Computed values

- ordered Mg0.5Cd0.5C6 (P6/mmm, No. 191), at 20 GPa: PET-MAD-S 1.6 (machine-learned potential) volume 9.4 Å^3/atom
- InAlO3 (P63/mmc): SevenNet-0 (machine-learned potential) lowest Γ-point phonon frequency excluding acoustic modes (imaginary reported as negative) 87.67 cm⁻¹
- ordered Sn0.2Si0.3Ge0.5 (Cm, No. 8), +1.2% biaxial strain in the (100) plane: DFT (PBEsol) a-axis length 13.55 angstrom, b lattice parameter 4.122 angstrom, c lattice constant 10.11 angstrom, mass density 4.656 g/cm^3, mean nearest-neighbour (NN) spacing 2.466 angstrom, shortest Si–X distance (X in the first shell) 2.422 angstrom
- cubic SrTiO3 (Pm-3m), -1% uniaxial strain along [110]: GW (G₀W₀@PBE) calculated bandgap energy 3.32 eV; vs measured: unstrained SrTiO3 (Pm-3m): band gap 3.2 eV (bulk)
- Nb2ZrTi2N5 (Cm): DFT (PBE) E_form -1.44 eV per atom
- Hf4SnGeSi2O16 (P-4m2), -0.75% biaxial strain in the (001) plane: DFT (PBE) strain energy per atom 1.616 meV/atom, mean in-plane normal stress in the tension-positive convention -2.626 GPa
- ZnIn2SnO6 (P-6m2, No. 187), at 1.5 GPa: r2SCAN+D3(BJ)-ATM volume 12.5 Å^3/atom
- TiNbWC3 (P3m1, No. 156): DFT (PBEsol) E_form -0.52 eV per atom
- zincblende magnesium telluride: SCAN calculated bandgap energy 3.03 eV; vs measured: band gap 3.6 eV
- YHg (Pm-3m, No. 221): CHGNet 0.3.0 (machine-learned potential) Voigt–Reuss–Hill shear modulus 8.69 GPa, polycrystalline Young's modulus (Hill) 24.86 GPa, C11 67.16 GPa, C12 55.88 GPa, C44 11.61 GPa, ν (Hill average) 0.430
- MoCo3 (Pm-3m, No. 221): DFT (PBE) magnetization M 0.16 μB per atom
- Ge2Sc2Te5 (P-3m1, No. 164): HSEsol calculated bandgap energy 1.03 eV